First-principles data

[DFT-PBEsol] LiGa (Fd-3m, no. 227) (remark: doubtful): near-Fermi-level density of states (DOS, window half-width ≈ 0.2 eV) = 0.127 states/eV per atom
[DFT-PBEsol] CaPb2P2 (P-3m1): theoretical density = 6.426 g/cm3, nearest-neighbor distance averaged over all atoms = 2.781 angstrom, lattice constant a = 4.037 angstrom, c-axis lattice parameter = 9.456 angstrom, average of the 7 shortest interatomic distances from the Pb site = 3.394 angstrom
[PET-MAD-S 1.6 (machine-learned potential)] otavite (cadmium(II) carbonate): volume per atom = 11 Å3/atom; vs lab value: volume = 11.39 Å³/atom (diffraction)
[PET-OMat-S (machine-learned potential)] InGaN2 (R-3m), -2% biaxial strain in the (0001) plane: E_strain = 11.94 meV per atom, average in-plane normal stress (+ tensile, − compressive) = -8.798 GPa
[DFT-PBEsol] Hf2TiN3 (I4/mmm, no. 139): elastic constant C33 = 581.8 GPa, elastic constant C44 = 130.0 GPa, Poisson's ratio νH in the Hill approximation = 0.247, longitudinal wave speed cL in a polycrystal = 6.708 km/s, transverse elastic wave velocity in the polycrystal = 3.886 km/s, Debye temperature from elastic wave velocities = 581.2 K
[DFT-PBEsol] TiSi3C4 (P-4m2, no. 115), -1% (001) biaxial strain: lattice constant a = 3.094 angstrom, c-axis lattice parameter = 9.048 angstrom, theoretical density = 3.453 g/cm3, nearest-neighbor distance averaged over all atoms = 1.898 angstrom, shortest Si nearest-neighbour distance = 1.879 angstrom, longest Si bond length in the first coordination shell = 1.898 angstrom
[DFT-PBEsol] Al3PAs2 (P3m1, no. 156): transverse elastic wave velocity in the polycrystal = 3.550 km/s, Debye temperature from elastic wave velocities = 419.1 K
[PET-OMat-S+D3(BJ) (machine-learned potential)] Zn2STe (P3m1, no. 156), under 2 GPa: direction-averaged lattice contribution to the thermal conductivity at 300 K = 6.683 W/(m K), in-plane (⊥ c) lattice thermal conductivity at 300 K = 7.207 W/(m K), c-axis lattice thermal conductivity at 300 K = 5.633 W/(m K), orientation-averaged phonon thermal conductivity at 300 K for isotopically pure material = 6.873 W/(m K)
[PET-OMAD-S (machine-learned potential)] scheelite strontium tungsten oxide (I41/a, no. 88) (remark: without LO-TO splitting): top zone-centre optical mode = 906 1/cm; vs lab value: highest zone-centre phonon = 921 cm⁻¹ (room-temperature Raman scattering)
[PET-OMAD-S (machine-learned potential)] Y2PS (P4/mmm, no. 123): volume per atom = 21 Å3/atom
[DFT-PBEsol] delafossite AgRhO2 (R-3m): theoretical density = 8.067 g/cm3, nearest-neighbor distance averaged over all atoms = 2.044 angstrom, lattice constant a = 3.054 angstrom, c-axis lattice parameter = 18.56 angstrom, average of the 2 shortest interatomic distances from the Ag site = 2.092 angstrom; vs lab value: a = 3.069, c = 18.591 Å (powder X-ray diffraction)
[PW91] hexagonal zinc monosulfide, initial structure: wurtzite: volume per atom = 21 Å3/atom; vs lab value: volume = 19.81 Å³/atom (diffraction)
[PET-OMAD-S (machine-learned potential)] Zn4SO3 (P-43m, no. 215): transverse elastic wave velocity in the polycrystal = 2.489 km/s, Debye temperature from elastic wave velocities = 352.1 K
[DFT (r2SCAN)] RhIrAgCu (P3m1, no. 156): B0 = 201 GPa
[PET-OMAD-S (machine-learned potential)] Cd4TeS3 (Cm, no. 8): B0 = 53 GPa
[PET-OMAD-S (machine-learned potential)] Heusler HfCu2Al (Fm-3m, no. 225): longitudinal wave speed cL in a polycrystal = 4.461 km/s, transverse elastic wave velocity in the polycrystal = 2.110 km/s, Debye temperature from elastic wave velocities = 290.2 K
[PET-MAD-S 1.6 (machine-learned potential)] NaN3 (R-3m) (remark: without LO-TO splitting): top zone-centre optical mode = 2200 1/cm
[DFT (r2SCAN)] CsCl-type AgCd, uniaxially strained by +1.2% along [111]: ρλ figure of merit for basal-plane transport = 9.172 10⁻¹⁶ Ω m², ρ × λ parallel to the c axis = 8.778 10⁻¹⁶ Ω m², E_strain = 0.939 meV per atom, uniaxial tensile stress (negative in compression) = 1.013 GPa
[DFT (LDA)] beta-plumbous fluoride, under 10 GPa: computed bandgap = 4.1 eV; vs lab value: PbF2 (Fm-3m) at ambient pressure: band gap = 5.84 eV (298 K, reflectance)
[DFT-PBEsol] MgO (magnesium monoxide), uniaxially strained by +0.8% along [001]: volume per atom = 9 Å3/atom; vs lab value: unstrained MgO (Fm-3m): volume = 9.34 Å³/atom (300 K, diffraction)
[SCAN] fluorite-type PtSn2: volume per atom = 22 Å3/atom; vs lab value: volume = 22.19 Å³/atom (diffraction)
[DFT (r2SCAN)] B2NAs (P-4m2), +3% uniaxial strain along [110], other dimensions held: nearest-neighbor distance averaged over all atoms = 1.804 angstrom, shortest As nearest-neighbour distance = 1.989 angstrom, longest As bond length in the first coordination shell = 1.989 angstrom
[revPBE] Ag2CuRu (P3m1, no. 156): near-Fermi-level density of states (DOS, window half-width ≈ 0.2 eV) = 0.797 states/eV per atom, average electron speed at the Fermi level = 4.080 10⁵ m/s
[DFT (r2SCAN)] Sc2InYN4 (Cmmm, no. 65) (remark: doubtful): harmonic mean of the directional hole effective masses = 0.473 mₑ